hexagonal VOs3 (P63/mmc, No. 194)
functional: PBE
E_f: -0.10 eV atom⁻¹

monoclinic KLaZr2S6 (C2/m, No. 12)
functional: HSE06
computed band gap: 2.76 eV

rhombohedral SmOCl (R-3m, No. 166)
functional: r2SCAN+rVV10
shear modulus μ: 22 GPa
Young's modulus E: 56 GPa

hexagonal TlAgTe (P63/mmc, No. 194)
functional: r2SCAN+rVV10
E_f: -0.22 eV atom⁻¹
experiment: TlAgTe (Pnma): formation enthalpy = -63.59 kJ/mol (298 K, EMF)

monoclinic Cs3K2NaSb2 (P2/m, No. 10)
functional: PBE
average volume per atom: 47.8 Å3/atom

cubic MgRhB (F-43m, No. 216)
functional: r2SCAN
net spin moment: 0.00 μB per atom

cubic Fr2CsYBr6 (Fm-3m, No. 225)
functional: r2SCAN+rVV10
average volume per atom: 45.2 Å3/atom

R-MnO2
functional: HSE06
computed direct band gap: 3.07 eV
experiment: MnO2 (P42/mnm): band gap = 0.26 eV (powder)

NiClF (P3m1)
functional: r2SCAN+U+rVV10
computed band gap: 3.25 eV

monoclinic V5Pd (C2/m, No. 12)
functional: PBE
net spin moment: 0.00 μB per atom

ThCuSi (P63/mmc)
functional: r2SCAN
computed band gap: 0.00 eV

tetragonal Ge4SbTe5 (I4/m, No. 87)
functional: r2SCAN+D4
average volume per atom: 27.1 Å3/atom

monoclinic Gd2N2H (Cm, No. 8)
functional: r2SCAN
net spin moment: 0.00 μB per atom

monoclinic KLaGeS4 (P21, No. 4)
functional: r2SCAN
average volume per atom: 27.1 Å3/atom

La2CuRuO6 (P21/c)
functional: r2SCAN
E_f: -2.41 eV atom⁻¹

tetragonal MgV2O4 (I41/amd, No. 141)
functional: r2SCAN
ρ_calc: 4.27 g/cc
decomposition energy ΔEd (compound minus competing phases): -26 meV atom⁻¹
energy of cohesion: 5.97 eV atom⁻¹
experiment: MgV2O4 (spinel, Fd-3m): density = 4.246 g/cm³ (X-ray density)